Simulation summary

| compound | symmetry | theory | result | lab value |
|---|---|---|---|---|
| orthorhombic Cu2 F2 O1 | No. 70 | r²SCAN | maximum local magnetic moment 0.67 μ_B; saturation magnetic polarisation Js 0.00 T; E(lowest non-FM order) − E(FM) -18.5 meV per magnetic atom | - |
| LiMnAlAs2 | P-4m2 | r²SCAN | maximum local magnetic moment 4.19 μ_B; saturation magnetic polarisation Js 0.00 T; E(lowest non-FM order) − E(FM) -109.4 meV per magnetic atom | - |
| hexagonal iron indium aluminum oxide (FeIn2AlO6) | No. 187 | r²SCAN+U | maximum local magnetic moment 3.81 μ_B; saturation magnetic polarisation Js 0.00 T; E(lowest non-FM order) − E(FM) -206 meV per magnetic atom | - |
| orthorhombic cesium cobalt oxide (CsCoO2) | No. 19 | r²SCAN+rVV10 | maximum local magnetic moment 2.49 μ_B; saturation magnetic polarisation Js 0.00 T; E(lowest non-FM order) − E(FM) -273 meV per magnetic atom | CsCoO2 (Cmce): ordered moment = 2.628 μB (for Co, 300 K, neutron powder diffraction) |
| rhombohedral manganese zirconium chloride (MnZrCl6) | No. 146 | r²SCAN+U | maximum local magnetic moment 4.50 μ_B; saturation magnetic polarisation Js 0.26 T; E(lowest non-FM order) − E(FM) 0.0 meV per magnetic atom | - |
| orthorhombic strontium cobalt indium silicide (Sr6CoInSi) | No. 71 | r²SCAN | maximum local magnetic moment 1.83 μ_B; saturation magnetic polarisation Js 0.10 T; magnitude of the spin polarisation of the Fermi-level density of states 52 %; E(lowest non-FM order) − E(FM) 116 meV per magnetic atom | - |
| monoclinic lithium zinc iridium oxide (Li4ZnIrO6) | No. 5 | r²SCAN | maximum local magnetic moment 1.13 μ_B; saturation magnetic polarisation Js 0.00 T; E(lowest non-FM order) − E(FM) -49.9 meV per magnetic atom | - |
| orthorhombic thallium manganese fluoride (Tl7Mn2F11) | No. 38 | r²SCAN+U | maximum local magnetic moment 4.22 μ_B; E(lowest non-FM order) − E(FM) -13 meV per magnetic atom | - |